First-principles data

crystal, symmetry, measured, method, cell volume per atom [Å³/atom]
orthorhombic lanthanum monogermanide, Pnma, LaGe (Cmcm): volume 26.46 Å³/atom (diffraction), r2SCAN, 27
hexagonal CdAg₄Sr, P6̄m2, -, PBEsol, 21
rhombohedral InScSe₂, R3̄m, -, r²SCAN+rVV10, 25
monoclinic Zn₃Te₂Se, Cc, -, r²SCAN+rVV10, 26
trigonal Cu₂BaGeSe₄, P3₁21, -, r²SCANh, 25
monoclinic VLi₄O₄F, Cc, -, r2SCAN, 11
hexagonal Cd₃Sr₄Si₅, P6̄m2, -, r2SCAN, 26
RaMgF4, Cmcm, -, r²SCAN+rVV10, 15
BaSe2S, P-421m, -, r²SCAN+rVV10, 27
Pd3Te, I-4, -, r²SCAN+rVV10, 17
cubic silver molybdate, -, "volume 14.45 Å³/atom (298 K, diffraction)", r2SCAN, 14
BaCu2SiS4, I222, -, HSE06, 23
trigonal Bi₄Sb₃Te, P3̄m1, -, r²SCAN+rVV10, 34
tetragonal Ag₂Pd₅Nb, I4/mmm, -, r2SCAN, 16
tetragonal Nb₁₉ZrBa₈O₃₆, P4/mmm, -, r2SCAN, 13
rhombohedral Ba₂NF, R3̄m, -, r2SCAN, 23